DFT results

hexagonal RuZrSi (space group No. 189), at a pressure of 6 GPa / GGA-PBEsol (remark: doubtful) / density of states within about 0.2 eV of the Fermi level 0.433 states/eV per atom
L12 InAg3 / LDA / lattice constant a 4.090 Å / density 10.64 g/cm³ / mean distance to the nearest neighbour 2.892 Å [measured: a = 4.144 Å (diffraction)]
NiAg (space group R-3m) / vdW-DF2 / elastic Debye temperature 263.0 K
tetragonal In2PAs (space group No. 115), uniaxial strain ε = -1% along [001] / LDA / energy relative to the unstrained cell 0.411 meV/atom / uniaxial stress, positive in tension -0.505 GPa